Simulation summary

When La2RhAu (space group Amm2) is calculated with HSE06, the density of states within about 0.2 eV of the Fermi level is 0.520 states/eV per atom and the mean Fermi velocity is 5.174 10⁵ m/s. When barium hypomanganate (space group R-3m) is calculated with MS0, the energy of formation is -2.58 eV per atom. When MgP2O6 (space group P-31m) is calculated with PBEsol, the computed band gap is 6.02 eV. When Li3MgLa2Pd4 (space group C222) is calculated with PBEsol, the transverse speed of sound in a polycrystal is 1.747 km/s and the elastic Debye temperature is 217.4 K. When ZrNbAlC (space group P-3m1) is calculated with TPSS, the volume is 15.9 Å³ per atom. When La4Sc (space group I4/m) is calculated with optPBE-vdW, the energy of formation is 0.04 eV per atom. When Zr4CN3 (space group P2/m) is calculated with PBEsol, the volume is 12.0 Å³ per atom. When La2Zn3NiAl2 (space group P3m1) is calculated with PET-OMat-S (machine-learned potential), the lowest optical phonon at the zone centre (negative if imaginary) is 70.03 cm⁻¹. We ran r2SCAN on ScGaAlN3 (space group P3m1) (+1.5% biaxial strain in the (0001) plane) and found that its lattice constant a is 3.072 Å, its lattice constant c is 7.309 Å, its density is 5.106 g/cm³, its mean distance to the nearest neighbour is 2.127 Å, its shortest distance from Al to its first shell of neighbours is 2.099 Å and its longest distance from Al to its first shell of neighbours is 2.104 Å. When Li2BaSnO4 (space group I-42m) is calculated with r²SCAN+D3(BJ), the mean electronic relative permittivity is 3.472, the long-wavelength refractive index (mean over directions) is 1.863 and the birefringence (extraordinary less ordinary index) is 0.039. When Sr3InO (space group Pm-3m) (+2% biaxial strain in the (001) plane) is calculated with PBEsol, the volume is 27.6 Å³ per atom. When Sr2Cd4AlInSi2 (space group C2) is calculated with r2SCAN, the volume is 23.9 Å³ per atom. We ran SCAN on SrAs2 (space group P21/m) and found that its computed band gap is 0.00 eV. We ran optB88-vdW on tantalum tetratelluride (space group P4/mcc) and found that its volume is 30.9 Å³ per atom. Experiment gives TaTe4 (P4cc) a volume of 28.89 Å³/atom (diffraction). When CdMn4Se4Te (space group Cm) is calculated with r2SCAN (remark: not the ground state; doubtful: it includes the strain energy of another functional's geometry), the energy of formation is -0.79 eV per atom. When Ta2Ti2GeSi (space group P4mm) is calculated with HSE06, the density of states within about 0.2 eV of the Fermi level is 0.413 states/eV per atom.